Simulation summary

AuGaTeS in Pna2₁, #33 by HSE -> calculated band gap 1.66 eV
wurtzite BAs in P63mc, carriers: holes by PBEsol, with HSE06's band energies -> hole mobility along the highest-mobility axis (full matrix elements) 6800 cm² V⁻¹ s⁻¹, basal-plane hole mobility (tetragonal, trigonal or hexagonal crystal) 6800 cm² V⁻¹ s⁻¹, c-axis hole mobility (tetragonal, trigonal or hexagonal crystal) 3200 cm² V⁻¹ s⁻¹, weighted hole mobility μ(m*_DOS/m_e)^(3/2) 1100 cm² V⁻¹ s⁻¹, momentum relaxation time τ_m for holes 1100 fs, magnitude of the thermoelectric power α for hole doping of 10¹⁸ cm⁻³ within that model 290 μV K⁻¹
Pb₂GaSbO₆ in R3, #146 by r²SCAN -> mass density 6.92 g/cm3, E_hull (compound itself excluded from the hull) 2 meV/atom, cohesive energy 4.39 eV atom⁻¹
CaMo3O6 in Cm by r²SCAN -> magnetic moment per atom 0.00 μB per atom
bismuth vanadium oxide (BiVO₃) in P2₁/c, #14 by r2SCAN+U (remark: with spin-orbit coupling) -> E_hull (compound itself excluded from the hull) 87 meV/atom
rhodium tungsten oxide (RhWO₄) in Cmmm, #65 by r2SCAN+U -> mass density 8.86 g/cm3, E_hull (compound itself excluded from the hull) 60 meV/atom
Ti₂B₂C in Cmcm, #63 by r²SCAN -> volume 8.8 A^3/atom
Y₂ScCS₂ in P6₃/mmc, #194 by r²SCAN -> mass density 4.43 g/cm3, E_hull (compound itself excluded from the hull) 112 meV/atom, cohesive energy 6.00 eV atom⁻¹, Fermi-level density of states 0.23 per eV per atom
(CF₄)(NOF₃) in R3m, #160 by HSE -> calculated smallest direct gap 8.09 eV
lutetium hafnium nitride (Lu₃HfN₄) in Pm3̄m, #221 by GGA-PBEsol -> volume 12.4 A^3/atom
Hf₂TlC MAX phase by r²SCAN -> electrical resistivity at 300 K 11.9 uOhm cm
calcium lead tin telluride (CaPb₂SnTe₄) in R3̄m, #166, temperature: 900, bands: hse06, carriers: electrons, doping: 19 by AMSET without the carriers' screening of phonons (r2SCAN's bands fitted to HSE06's, with spin-orbit coupling) -> μ_n at 900 K from AMSET 38 cm² V⁻¹ s⁻¹, μ_e (AMSET, 900 K, second-best axis) 56 cm² V⁻¹ s⁻¹, polar optical phonon (POP) fraction of intrinsic electron scattering at 900 K 96 %, electron POP scattering rate at 900 K (undoped crystal) 208.0 per ps, electron mobility at n = 10¹⁹ cm⁻³ and 900 K (AMSET) 33 cm² V⁻¹ s⁻¹, σ (AMSET, n_e = 10¹⁹ cm⁻³, T = 900 K) 53 S/cm
Sc2O2Se in P-3m1, temperature: 300 by Boltzmann equation in r2SCAN+rVV10 -> direction-averaged lattice thermal conductivity κ_L at 300 K from dispersion-corrected r2SCAN 13.6 W/m-K, smallest eigenvalue of the κ_L tensor at 300 K (r2SCAN-BTE) 11.98 W/m-K, max/min LTC anisotropy at 300 K (DFT-r2SCAN + BTE) 1.20, r2SCAN Boltzmann-equation mean phonon linewidth relative to frequency at 300 K 1.29 %, r2SCAN BTE coherent share of κ_lat at 300 K 1.05 %
CdZnI4 in I41cd, (100) surface by r²SCAN -> VBM depth below vacuum 6.27 eV
KTaWSi₄N₈ in Pmm2, #25 by r²SCAN -> mass density 5.88 g/cm3, E_hull (compound itself excluded from the hull) 21 meV/atom, cohesive energy 6.07 eV atom⁻¹
K₂NaAlH₂F₄(101) surface in I4/mmm, #139 by r2SCAN+rVV10 -> specific surface energy 0.64 J/m2
magnesium gold aluminum sulfide (MgAuAlS₃) in R3m, #160 by HSEsol -> magnetic moment per atom 0.00 μB per atom
PH₄Br in P4/nmm, #129 by r2SCAN+rVV10 -> ΔE_f -0.23 eV atom⁻¹; vs measured: formation enthalpy -127.6 kJ/mol (298 K)
calcium thulium copper oxide (Ca₂Tm₂Cu₅O₁₀) in P2₁/c, #14 by r2SCAN+U (remark: 4f moments left out) -> magnetic moment per atom 0.00 μB per atom
lithium vanadium oxide (LiVO₂) in I4₁/amd, #141 by r²SCAN -> volume 8.5 A^3/atom
rubidium sodium selenide (Rb₂Na₂Se) in R3̄m, #166 by r²SCAN -> magnetic moment per atom 0.00 μB per atom
AlTaO4 in I41/a by r²SCAN -> volume 9.6 A^3/atom; vs measured: AlTaO4 (C2/m): volume 11.73 Å³/atom (diffraction)
KZnInTe3 in P41212, temperature: 300 by Boltzmann equation in PET-MAD, on a structure that the potential relaxed and DFT didn't -> proportion of lattice thermal conductivity due to interband phonon tunnelling at 300 K (Boltzmann transport, machine-learned interatomic potential) 20.93 %, 4ph share of the total scattering rate of heat-carrying phonons at 300 K (phonon BTE with an ML potential) 11.0 %, MLIP-BTE mean free path Λ_50 at 50% thermal conductivity accumulation at 300 K 12.2 nm, a-axis lattice thermal conductivity at 300 K (BTE, machine-learned potential) 0.45 W/m-K, MLIP-BTE κ_l ∥ b at 300 K 0.45 W/m-K, κ_ph ∥ c (300 K, BTE, ML potential) 1.18 W/m-K
C40 VSi₂ in P6₄22, #181 by GGA-PBEsol -> calculated band gap 0.00 eV; vs measured: band gap 0 eV (a metal, no gap)